DFT results

We ran r2SCAN with HSE06 band edges on S vacancy in La3ONS2 [C2/m] (site 4i at 0.37 0 0.52, in the growth that favours it most) (remark: further charges may be stable) and found that its formation energy with Fermi level in mid gap is -0.28 eV.
When gold-197 Mössbauer spectra of monoclinic AuCu₂La₈ [C2/m] is calculated with r²SCAN, the quadrupole splitting (Au) is 0.79 mm/s, the field gradient Vzz (Au) is 7.09 ×10²¹ V/m² and the field gradient's asymmetry (Au) is 0.54.
When tetragonal Pb₂ZrTiO₆(100) [perovskite (110)] grown on cubic CsPbF₃(110) is calculated with r2SCAN+rVV10, the work of separation is 0.80 J/m² and the interface dipole is 0.28 eV.
We ran r2SCAN+rVV10 on AgHg2InTe4 [I-42m] and found that its field gradient Vzz (Hg) is -0.65 ×10²¹ V/m², its field gradient's asymmetry (Hg) is 0.00, its quadrupole coupling size (Hg) is 6.11 MHz and its highest NQR line (Hg) is 3.06 MHz.
We ran LDA on orthorhombic VOCl (vanadium oxymonochloride) [Pmmn] and found that its volume is 14.1 Å³ per atom. In experiments on it, the volume is 16.44 Å³/atom (diffraction).
When a neutral Mg vacancy in Y3Mg3PdGa2 [P-62m] (Mg-rich) is calculated with r²SCAN (remark: ends as Ga on Mg's site beside a vacancy of Ga), the change of net moment is 0.0 μB.
When Pnma YFeO3(110) on P3221 SiO2(10-10) is calculated with r2SCAN+rVV10, the work of separation is 2.45 J/m² and the interface dipole is -2.08 eV.
When orthorhombic PtPdNb₂ [Cmmm] is calculated with r²SCAN, the field gradient Vzz (Nb) is 2.35 ×10²¹ V/m² and the field gradient's asymmetry (Pd) is 0.30.
When tetragonal IrCo₃ [I4/mmm] is calculated with r2SCAN + SOC, the orbital moments (spins along c, Ir) is 0.132 μB and the orbital moments (spins along a, Ir) is 0.136 μB.
When triclinic Cr(C₃H₆O)₂(SCN)₂ [P-1] is calculated with r2SCAN + SOC, the orbital moments (spins along [1 0.73 0.56], Cr) is -0.029 μB and the orbital moments (spins along [0.04 −0.54 1], Cr) is -0.011 μB.
We ran r²SCAN on SrB12H12 [P31c] (at 600 K) and found that its lattice thermal conductivity (a) is 0.85 W/(m K), its lattice thermal conductivity (b) is 0.85 W/(m K) and its lattice thermal conductivity (c) is 1.0 W/(m K).
We ran r2SCAN+rVV10 and r2SCAN on ZnGaAlTe2Se2 [P1] and found that its hole polaron mass is 0.54 m_e.
We ran r²SCAN on monoclinic CdAg₂SiTeS₃ [Cm] and found that its rms displacement at 298 K (Si, a) is 0.103 Å, its rms displacement at 298 K (Si, b) is 0.102 Å, its rms displacement at 298 K (Si, c) is 0.105 Å, its rms displacement at 298 K (Te, a) is 0.116 Å, its rms displacement at 298 K (Te, b) is 0.153 Å and its rms displacement at 298 K (Te, c) is 0.131 Å.
We ran r²SCAN on VMoCoPt [Pmmm] and found that its field gradient Vzz (Pt) is 8.18 ×10²¹ V/m² and its field gradient's asymmetry (Pt) is 0.18.
We ran r²SCAN on tetragonal AuCu₂Hf₃ [P4mm] and found that its Curie Weiss temperature is 62 K.
When hexagonal Co₄YSi [P-6m2] is calculated with r2SCAN + SOC, the magnetic anisotropy constant is 0.88 MJ/m³, the magnetic anisotropy energy is 0.11 meV per magnetic atom, the magnetic anisotropy field is 2.8 T, the magnetic hardness parameter is 1.33 and the bound on the energy product is 124 kJ/m³.
We ran r²SCAN on orthorhombic PtPd₃Sr₄ [Pmm2] and found that its field gradient Vzz (Pt) is 17.1 ×10²¹ V/m² and its field gradient's asymmetry (Pt) is 0.64.
We ran r2SCAN with HSE06 band edges on the point defect Ge_B in orthorhombic Tm₃B₅O₁₂ [Pmna] (lattice site 4h, frac. coords 0 0.46 0.85, in the growth limit where the defect forms most readily) (remark: further charges may be stable) and found that its formation energy with Fermi level in mid gap is 1.07 eV.
When gold-197 Mössbauer spectra of triclinic GaAu₂Cu₈ [P-1] is calculated with r²SCAN, the quadrupole splitting (Au) is 0.42 mm/s, the field gradient Vzz (Au) is 3.86 ×10²¹ V/m² and the field gradient's asymmetry (Au) is 0.29.
When monoclinic Al₃PtCa₃ [C2/m] is calculated with r²SCAN, the field gradient Vzz (Pt) is -15.0 ×10²¹ V/m² and the field gradient's asymmetry (Pt) is 0.20.
We ran r2SCAN + SOC on tetragonal PtRhFeMo [I-4m2] and found that its magnetic anisotropy constant is -0.69 MJ/m³ and its magnetic anisotropy energy is -0.24 meV per magnetic atom.
When monoclinic FeCrZr [C2/m] is calculated with r2SCAN + SOC, the orbital moments (spins along [0.30 0 1], Zr) is -0.009 μB, the orbital moments (spins along [0.30 0 1], Fe) is 0.045 μB, the orbital moments (spins along [1 0 0.06], Zr) is -0.007 μB and the orbital moments (spins along [1 0 0.06], Fe) is 0.046 μB.
When gold-197 Mössbauer spectra of hexagonal Hg₃Au₂Sc₃ [P-62m] is calculated with r²SCAN, the quadrupole splitting (Au) is 1.10 mm/s, the field gradient Vzz (Au) is 10.4 ×10²¹ V/m² and the field gradient's asymmetry (Au) is 0.00.
When the point defect La_Ba in V₃Ba₅O₁₂F apatite (defect at 4f (1/3, 2/3, 0.0), optimal synthesis conditions for its formation) is calculated with r2SCAN with HSE06 band edges (remark: further charges may be stable), the formation energy with Fermi level at valence band top (charge +1) is -3.72 eV and the formation energy with Fermi level at valence band top (charge 0) is 1.17 eV.